Computed values

With LDA, we obtain for rock-salt NZr (space group #225) (under an applied pressure of 10 GPa) a C44 of 127.1 GPa, a VRH Poisson's ratio of 0.269, a longitudinal wave speed c<sub>L</sub> in a polycrystal of 8.511 km s⁻¹, a transverse sound velocity v<sub>t</sub> of the polycrystalline aggregate of 4.786 km s⁻¹ and a θ<sub>D</sub> from the mean sound velocity of 708.5 K. Experiment gives NZr (Fm-3m) at ambient pressure a Poisson's ratio of 0.26 and a Debye temperature of 515 K (calorimetric, heat capacity). Experiment gives NZr (rock salt, Fm-3m) at ambient pressure a C44 of 138 GPa. With PBEsol, we obtain for the potassium magnesium antimonide KMgSb (space group #129) a C44 of 11.48 GPa, a VRH Poisson's ratio of 0.241, a longitudinal wave speed c<sub>L</sub> in a polycrystal of 3.696 km s⁻¹, a transverse sound velocity v<sub>t</sub> of the polycrystalline aggregate of 2.160 km s⁻¹ and a θ<sub>D</sub> from the mean sound velocity of 226.3 K. Calculations on As<sub>2</sub>Ga<sub>2</sub>InSb (space group #119) with PBEsol yield a C44 of 41.03 GPa, a VRH Poisson's ratio of 0.265, an estimated Vickers hardness (empirical correlation) of 4.831 GPa, a longitudinal wave speed c<sub>L</sub> in a polycrystal of 4.268 km s⁻¹, a transverse sound velocity v<sub>t</sub> of the polycrystalline aggregate of 2.412 km s⁻¹ and a θ<sub>D</sub> from the mean sound velocity of 268.0 K. With PBEsol, we obtain for B2 CoGa (space group Pm-3m) (on the lattice of CoAl) a C44 of 131.6 GPa, a maximum spin magnetic moment on a single atom of 0.000 Bohr magnetons, a Drude ħω_p (rms average over x, y and z) of 4.317 eV, an orientationally averaged ρλ figure of merit of 13.60 10⁻¹⁶ Ω m², a VRH Poisson's ratio of 0.336 and a longitudinal wave speed c<sub>L</sub> in a polycrystal of 5.865 km s⁻¹. With r2SCAN, we obtain for intermetallic RuTi (space group #221) (lattice fixed to that of RuAl) a C44 of 119.7 GPa, a Drude ħω_p (rms average over x, y and z) of 5.444 eV, an orientationally averaged ρλ figure of merit of 13.47 10⁻¹⁶ Ω m², a VRH Poisson's ratio of 0.301, a longitudinal wave speed c<sub>L</sub> in a polycrystal of 7.453 km s⁻¹ and a transverse sound velocity v<sub>t</sub> of the polycrystalline aggregate of 3.975 km s⁻¹. Calculations on sudburyite (PdSb) (space group P63/mmc) with PET-OMAD-S (machine-learned potential) yield a C44 of 41.28 GPa, a VRH Poisson's ratio of 0.381, a longitudinal wave speed c<sub>L</sub> in a polycrystal of 4.003 km s⁻¹, a transverse sound velocity v<sub>t</sub> of the polycrystalline aggregate of 1.754 km s⁻¹ and a θ<sub>D</sub> from the mean sound velocity of 216.5 K. With PBEsol, we obtain for CsCl-type CaTl a C44 of 32.67 GPa, a VRH Poisson's ratio of 0.256, a longitudinal wave speed c<sub>L</sub> in a polycrystal of 3.017 km s⁻¹, a transverse sound velocity v<sub>t</sub> of the polycrystalline aggregate of 1.728 km s⁻¹ and a θ<sub>D</sub> from the mean sound velocity of 188.8 K. With PET-OMAD-S (machine-learned potential), we obtain for ordered InP<sub>0.5</sub>As<sub>0.5</sub> (space group #156) a C44 of 23.57 GPa, a VRH Poisson's ratio of 0.301, an estimated Vickers hardness (empirical correlation) of 4.075 GPa, a longitudinal wave speed c<sub>L</sub> in a polycrystal of 4.271 km s⁻¹, a transverse sound velocity v<sub>t</sub> of the polycrystalline aggregate of 2.278 km s⁻¹ and a θ<sub>D</sub> from the mean sound velocity of 253.2 K. With LDA, we obtain for rock-salt CaO a C44 of 81.26 GPa, a VRH Poisson's ratio of 0.223, a longitudinal wave speed c<sub>L</sub> in a polycrystal of 8.337 km s⁻¹, a transverse sound velocity v<sub>t</sub> of the polycrystalline aggregate of 4.981 km s⁻¹ and a θ<sub>D</sub> from the mean sound velocity of 697.0 K. Experimentally, it has a C44 of 80.6 GPa (cubic), a Poisson's ratio of 0.212 (rock salt, 298 K, Hill average of single-crystal constants, ultrasonic pulse), a longitudinal speed of sound of 8.094 km/s (300 K, isotropic average from elastic moduli), a transverse speed of sound of 4.92 km/s (rock salt, 298 K, Hill average of single-crystal constants, ultrasonic pulse) and a Debye temperature of 648 K (from elastic constants at 80-270 K). Calculations on fcc La (space group #225) with PBE yield a C44 of 19.71 GPa, a VRH Poisson's ratio of 0.252, a longitudinal wave speed c<sub>L</sub> in a polycrystal of 2.678 km s⁻¹, a transverse sound velocity v<sub>t</sub> of the polycrystalline aggregate of 1.543 km s⁻¹ and a θ<sub>D</sub> from the mean sound velocity of 153.3 K. In the lab, it shows a C44 of 18 GPa (fcc, single crystal, 298 K, metastable fcc phase), a Poisson's ratio of 0.28 (fcc, polycrystal, derived from measured elastic moduli) and a Debye temperature of 132 K (fcc). In the lab, La (α, P63/mmc) shows a longitudinal speed of sound of 2770 m/s and a transverse speed of sound of 1540 m/s. With PBEsol, we obtain for rock-salt ClNa (space group #225) a C44 of 11.93 GPa, a VRH Poisson's ratio of 0.254, a longitudinal wave speed c<sub>L</sub> in a polycrystal of 4.581 km s⁻¹, a transverse sound velocity v<sub>t</sub> of the polycrystalline aggregate of 2.631 km s⁻¹ and a θ<sub>D</sub> from the mean sound velocity of 310.1 K. In the lab, it shows a C44 of 12.8 GPa (cubic, single crystal, 298 K, adiabatic), a Poisson's ratio of 0.25 (cubic, polycrystal, 293 K), a longitudinal speed of sound of 4.6 km/s (halite), a transverse speed of sound of 2.605 km/s (rock salt, 297 K, Hill average from single-crystal constants, resonance) and a Debye temperature of 321 K (from elastic constants). Calculations on ScAlN2 (space group R3m) with PET-OMAD-S (machine-learned potential) yield a C44 of 41.87 GPa, a VRH Poisson's ratio of 0.327, a longitudinal wave speed c<sub>L</sub> in a polycrystal of 8.585 km s⁻¹, a transverse sound velocity v<sub>t</sub> of the polycrystalline aggregate of 4.351 km s⁻¹ and a θ<sub>D</sub> from the mean sound velocity of 628.5 K.